PBEsol run on Mg4Ag4Sb3As (P-43m) finished: calculated density = 6.122 g/cm3, average nearest-neighbor distance = 2.754 Å, lattice parameter a = 6.405 Å, avg. distance from Sb to its 4 NNs = 2.794 Å, avg. distance from As to its 4 NNs = 2.713 Å
PW91 run on D022 vanadium trialuminide (I4/mmm), (001) in-plane biaxial strain of +1% (remark: doubtful) finished: average DOS within approximately ±0.2 eV of the Fermi level = 0.212 states/eV per atom
PBEsol run on tetragonal B2AsSb (P-4m2), at 4 gigapascals finished: change in cell volume = -3.063 %
PBEsol run on tetragonal MgZnO2 (P4/mmm), (001) in-plane biaxial strain of -1.2% finished: stiffness matrix element C33 = 264.2 GPa, stiffness matrix element C44 = 109.7 GPa, E(ε) − E(0) = 3.086 meV atom⁻¹, mean in-plane normal stress in the tension-positive convention = -3.775 GPa, νH = 0.270, vL (polycrystal) = 7.697 km/s
AM05 run on hexagonal SiSn (P6_3mc), (0001) in-plane biaxial strain of +2.25% finished: E(ε) − E(0) = 10.75 meV atom⁻¹, mean in-plane normal stress in the tension-positive convention = 2.750 GPa
LDA run on vacancy-ordered double perovskite cesium hexaiodotellurate, at 2 gigapascals finished: computed band gap Eg = 0.6 eV; vs experiment: Cs2TeI6 (Fm-3m) at ambient pressure: band gap = 1.5 eV (powder, 300 K, UV-vis absorption)
PBEsol run on zinc telluride, (001) in-plane biaxial strain of -0.5% finished: calculated density = 5.771 g/cm3, average nearest-neighbor distance = 2.622 Å, smallest first-neighbour distance of tellurium = 2.622 Å, longest Te bond length in the first coordination shell = 2.622 Å; vs experiment: unstrained ZnTe (zincblende, F-43m): density = 5.72 g/cm³ (300 K)
PET-OMAD-S (machine-learned potential) run on tetragonal CaAl2Se4 (I-4) finished: B0 = 27 GPa
GW (G0W0@PBE) run on trigonal GaBP2 (P3m1) finished: computed band gap Eg = 1.0 eV
r2SCAN+SOC run on cubic Cu3Pt (Fm-3m) finished: average DOS within approximately ±0.2 eV of the Fermi level = 0.311 states/eV per atom, mean magnitude of the group velocity on the Fermi surface = 7.300 10⁵ m/s
HSE06@PBE run on trigonal Rb2PtC2 (P-3m1), in the Cs2PtC2 lattice finished: computed band gap Eg = 1.7 eV
Stillinger-Weber (force field) run on zinc(II) selenide, (001) in-plane biaxial strain of +0.75% finished: E(ε) − E(0) = 0.738 meV atom⁻¹, mean in-plane normal stress in the tension-positive convention = 0.697 GPa
PET-OMAD-S (machine-learned potential) run on BeAu (Pm-3m) finished: volume per atom = 13 Å³ per atom; vs experiment: BeAu (P213): volume = 12.71 Å³/atom (diffraction)
PBEsol run on tetragonal Mg4SnGe (P4/mmm) finished: modulus of rigidity (Hill average) = 33.30 GPa, VRH-averaged elastic modulus E = 81.09 GPa, frequency of the highest optical mode at Γ in the computed cell = 310.2 1/cm, ΔE_mix vs. Fm-3m Mg2Ge and Fm-3m Mg2Sn = 14.90 meV atom⁻¹, νH = 0.217, vL (polycrystal) = 5.202 km/s
PBEsol run on tetragonal Cd2ZnS3 (I-4m2) finished: computed band gap Eg = 1.2 eV
PBE run on PbFCl-type BaFBr finished: volume per atom = 26 Å³ per atom; vs experiment: volume = 25.20 Å³/atom (diffraction)
r2SCAN run on tetragonal IrAgCu2 (P4/mmm) finished: heat of formation = 0.2 eV/atom
RPBE run on zinc blende boron nitride finished: hole eff. mass (directional harmonic avg.) = 0.534 m_e
PBEsol run on trigonal W2NbCN2 (P3m1) (remark: without LO-TO splitting) finished: ω_max(Γ) = 702 1/cm
PBEsol run on orthorhombic WMoSi4 (Cmmm) finished: heat of formation = -0.5 eV/atom
LDA run on PtSnO2 (R-3m), on the lattice of PtCoO2 finished: average DOS within approximately ±0.2 eV of the Fermi level = 0.362 states/eV per atom, mean magnitude of the group velocity on the Fermi surface = 4.701 10⁵ m/s
PET-OMat-S (machine-learned potential) run on AlScIn2N4 (I-4m2) finished: minimum optical phonon frequency ω_min at the Γ point (imaginary modes negative) = -206.3 1/cm
HSE06@PBE run on tetragonal Mg2ZnO3 (I4/mmm), +2.25% (001) biaxial strain, out-of-plane dimension fixed finished: computed band gap Eg = 4.1 eV
PBEsol run on hexagonal AuBaAs (P-6m2) (remark: without LO-TO splitting) finished: ω_max(Γ) = 154 1/cm
GW (G0W0@PBEsol) run on zinc blende beryllium telluride, -0.5% strain applied along the [111] axis finished: computed band gap Eg = 2.6 eV; vs experiment: unstrained BeTe (zinc blende, F-43m): band gap = 2.8 eV (300 K, indirect, optical reflection)
PBEsol run on rhombohedral zinc silicon nitride (R-3m) finished: minimum optical phonon frequency ω_min at the Γ point (imaginary modes negative) = 96.41 1/cm, mean electronic dielectric constant ε∞ = 6.742, isotropically averaged refractive index n(λ → ∞) = 2.597, signed birefringence (nε − nω) = 0.157; vs experiment: ZnSiN2 (Pna21): refractive index = 2.205 (film, at 676.4 nm, along c, TE max guided mode, assumed to be n_z)
WC run on trigonal CaZn2As2 (P-3m1), at 4 gigapascals finished: computed smallest valence-to-conduction band gap at the same k-point = 0.538 eV
PET-OMAD-S (machine-learned potential) run on MgCdHgS3 (P3m1) (remark: doubtful) finished: orientation-averaged phonon thermal conductivity at 300 K = 2.765 W m-1 K-1, κ_lat ⊥ c at 300 K = 3.586 W m-1 K-1, κph ∥ c at 300 K = 1.122 W m-1 K-1, Tr(κL)/3 at 300 K with zero isotopic mass variance = 2.816 W m-1 K-1
LDA run on hexagonal lanthanum oxysulfide finished: computed band gap Eg = 2.8 eV
vdW-DF-cx run on orthorhombic TaNbAl6 (Cmmm) finished: volume per atom = 16 Å³ per atom
SevenNet-l3i5+D3(BJ) (machine-learned potential) run on rhombohedral lithium metaphosphate (R-3c) finished: heat of formation = -2.1 eV/atom; vs experiment: LiPO3 (monoclinic, P2/c): formation enthalpy = -1254.8 kJ/mol (298 K)
HSE06@PBE run on trigonal MgCdSe2 (P3m1), in the MgZnSe2 lattice finished: computed band gap Eg = 2.6 eV